Within HSE, a sheet of HfTiAs2Br2 (+1% biaxial strain in its plane) is found to have a computed smallest valence-to-conduction band gap at the same k-point of 2.222 eV.
Al₃VO₆ [R3] (biaxially strained by -1% in the (0001) plane) was studied in PET-OMat-S+D3(BJ) (machine-learned potential), where its V/N equals 9.0 A^3/atom.
alpha-caesium chloride was studied in GGA-PBE, where its V/N equals 37.1 A^3/atom. Measurements on it find a volume of 34.84 Å³/atom (diffraction).
Within SCAN, fluorite zirconium(IV) oxide is found to have a V/N of 10.9 A^3/atom. As measured, ZrO2 (Fm-3m) has a volume of 10.99 Å³/atom (diffraction).
InLi₃ [Pm-3m] was studied in GGA-PBE, where its mass density equals 2.962 g/cm^3, its average nearest-neighbor distance equals 2.996 Å, its a equals 4.236 Å and its average nearest-neighbor distance at the 12-coordinate Li site equals 2.996 Å.
Within GGA-PBEsol, SnHfCd₄O₈ [P2/m] (pressurized to 5 GPa) (remark: doubtful) is found to have a hole effective mass (harmonic mean over directions) of 1.743 mₑ.
BaTiSe2H2 [Pmm2] was studied in GGA-PBE, where its formation energy per atom equals -0.85 eV per atom.
Zn₃S₂Se [I-4m2] was studied in DFT-LDA, where its V/N equals 19.7 A^3/atom.